Compound  Symmetry  Case  Method  Volume [Å³ per atom]  lab value
TaVN2  P-6m2  -  PET-OMAD-S (machine-learned potential)  10  -
zincblende ZnTe  -  biaxially strained by -1% in the (110) plane  PBEsol+D3(BJ)  26  unstrained ZnTe (F-43m): volume = 28.22 Å³/atom (diffraction)
C15 Ir₂Sr  -  -  PET-OMat-S (machine-learned potential)  19  -
CdMgSe₂  P3m1, no. 156  -  DFT (PBE)  28  -
BeF₂  Fm-3m, no. 225  -  r2SCAN meta-GGA  8  BeF2 (P6222): volume = 12.43 Å³/atom (diffraction)
θ-TaN  -  at p = 12 GPa  MS2  10  TaN (P-6m2) at ambient pressure: volume = 10.78 Å³/atom (diffraction)
CaC₂  I4/mmm, no. 139  at p = 10 GPa  DFT (PBEsol)  14  CaC2 (P-1) at ambient pressure: volume = 16.32 Å³/atom (diffraction)
rocksalt RbBr  Fm-3m, no. 225  -  DFT (PBEsol)  40  volume = 40.65 Å³/atom (diffraction)
LiI  Fm-3m  +2% uniaxial strain along [001]  DFT (PBEsol)  26  unstrained LiI (Fm-3m): volume = 27.00 Å³/atom (diffraction)
ZnCdSe₂  R3m, no. 160  -  PET-OMAD-S (machine-learned potential)  25  -
ε-ZrH₂  I4/mmm, no. 139  -  PET-OMat-S (machine-learned potential)  9  volume = 9.13 Å³/atom (diffraction)
α-AlF₃  -  biaxially strained by -3% in the (0001) plane  BLYP  12  unstrained AlF3 (R-3c): volume = 10.92 Å³/atom (diffraction)
Al₂GaScN₄  P-42m, no. 111  biaxially strained by +3.6% in the (001) plane  MACE-MPA-0 (machine-learned potential)  12  -
Mg₅Na  P-62m, no. 189  -  r2SCAN meta-GGA  24  -
PtNb  P6₃/mmc, no. 194  -  MACE-MPA-0 (machine-learned potential)  19  -
ZnSnSe₂  P-4m2, no. 115  -  PET-MAD-S 1.6 (machine-learned potential)  29  -
YSeH  P-6m2, no. 187  +1.6% axial strain in the [11-20] direction  AM05  16  -
antifluorite Mg2Sn  Fm-3m  -  r2SCAN+D3(BJ)-ATM  25  volume = 25.80 Å³/atom (diffraction)
SnMg₂SSe₂  I4mm, no. 107  -  PET-OMat-S (machine-learned potential)  23  -
B₂AsBi  P-4m2, no. 115  -  DFT (PBEsol)  17  -
VAlC₂  R-3m, no. 166  -  DFT (PBE)  9  -
zincblende GaP  -  -  r2SCAN meta-GGA  21  volume = 20.24 Å³/atom (diffraction)
antifluorite Li₂Se  -  -1.6% axial strain in the [001] direction  DFT (PBEsol)  17  unstrained Li2Se (Fm-3m): volume = 18.05 Å³/atom (diffraction)
body-centered cubic Pb  -  -  DFT-LDA  29  Pb (Fm-3m): volume = 30.32 Å³/atom (diffraction)